Calculated properties

CoNiInSb (Pmma) / DFT (PBEsol) / volume: 16.7 Å³ per atom
Li6PO5Cl (F-43m) / HSE06 hybrid DFT / volume: 10.6 Å³ per atom
Zn3Hg5Se4Te4 (Cm), 58% unlike-species pairs, P1 ordering / PET-MAD-S 1.6 (machine-learned potential) / volume: 29.8 Å³ per atom
Ti3Mo5 (P4/mmm) / PET-OMat-S (machine-learned potential) / volume: 15.8 Å³ per atom
MoWCo4Ni2 (Cmmm), (010) biaxial strain, ε = -1.2% / DFT (PBEsol) / volume: 11.2 Å³ per atom
Cd2Sn2PSb3 (C2), (001) biaxial strain, ε = -1.2% / SOGGA / volume: 30.9 Å³ per atom
C6H9N5Pd (P-1), 8 GPa / r2SCAN+D3(BJ) / volume: 7.7 Å³ per atom; vs measured: C6H9N5Pd (P-1) at ambient pressure: volume = 10.02 Å³/atom (150 K, diffraction)
RuPt4NiSi4 (Amm2) / HSE06 hybrid DFT / volume: 14.1 Å³ per atom
Zn2MoO4 (C2/c), ε_[010] = +1.2%, uniaxial / r2SCAN meta-GGA / volume: 13.4 Å³ per atom
C14H24Sn2 (C2/m) / HSE06+D3 / volume: 10.9 Å³ per atom
AgSnGe2Te4 (P2/m), ε_[010] = +1.5%, uniaxial / PET-OMat-S (machine-learned potential) / volume: 27.9 Å³ per atom
CrWP8 (C2) / PET-OMat-S (machine-learned potential) / volume: 15.7 Å³ per atom